Simulation summary

1. InNaTe2 (space group #140): PBEsol enthalpy of formation -0.56 eV atom⁻¹
2. F2Pb (space group #225): HSEsol θ_Debye 235 K; vs expt.: Debye temperature 225 K (cubic, single crystal)
3. K2PdSe10 (space group #55), using the r2SCAN-rVV10 relaxed structure: B3LYP (remark: it relaxed far from the starting structure) calculated bandgap energy 1.99 eV
4. BaO4S (space group #62): revPBE+D3 orientation-averaged shear modulus G 18.5 GPa, orientation-averaged Young's modulus 49.4 GPa, effective isotropic Poisson ratio 0.340, elastic constant C11 84.9 GPa, elastic constant C12 44.8 GPa, elastic constant C13 31.9 GPa; vs expt.: shear modulus 23.2 GPa (barite, single crystal, 298 K, isotropic aggregate value), Young's modulus 57.8 GPa (barite, polycrystal, natural massive barite), Poisson's ratio 0.318 (295 K, Voigt-Reuss-Hill average of measured elastic constants)
5. BaO6SrTi2 (space group #225): PBE lattice parameter along the a axis 7.959 Å
6. β-CN2Sr (space group #166): r2SCANh lattice parameter along the a axis 3.971 Å, unit cell dimension c 15.070 Å; vs expt.: a = 3.973, c = 15.028 Å (293 K, diffraction)
7. full-Heusler Co2GaV: rVV10 enthalpy of formation -0.28 eV atom⁻¹; vs expt.: formation enthalpy -113 kJ/mol (at 298 K, by direct synthesis calorimetry)
8. MnPS3 (space group C2/m): revPBE (remark: it relaxed far from the starting structure) lattice parameter along the a axis 6.130 Å, lattice parameter b 10.617 Å, unit cell dimension c 9.602 Å, unit-cell angle β 109.79 °; vs expt.: a = 6.078, b = 10.533, c = 6.789 Å (monoclinic layered, single crystal, single-crystal XRD, on the paper's own axes)
9. BaF4Mg (space group #36): SCAN lattice parameter along the a axis 4.109 Å, lattice parameter b 14.382 Å, unit cell dimension c 5.795 Å; vs expt.: a = 4.129, b = 14.513, c = 5.818 Å (295 K, powder X-ray diffraction, on the paper's own axes)
10. CdCl2-type Cl2Co: PBE mean atomic volume 24.2 Å³/atom; vs expt.: volume 21.09 Å³/atom (diffraction)
11. rock-salt TeTm, 4f in valence: r2SCAN+U enthalpy of formation -1.90 eV atom⁻¹
12. HoPt3 (space group #221): revPBE+D3 mean atomic volume 16.5 Å³/atom; vs expt.: volume 16.71 Å³/atom (diffraction)
13. Cs2HgSe8Sn3 (space group #19): r2SCAN enthalpy of formation -0.73 eV atom⁻¹
14. C2LaNi (space group #38): optB88-vdW longitudinal sound speed 6.01 km/s, speed of sound (shear) 3.40 km/s, θ_Debye 465 K; vs expt.: Debye temperature 450 K (orthorhombic Amm2, ceramic, calorimetric, specific heat)
15. TeYb (space group #225): r2SCAN lattice parameter along the a axis 6.275 Å; vs expt.: a = 6.37 Å (diffraction)
16. 1T-CrTe2: r2SCAN site-resolved spin magnetic moment of Cr 2.98 μB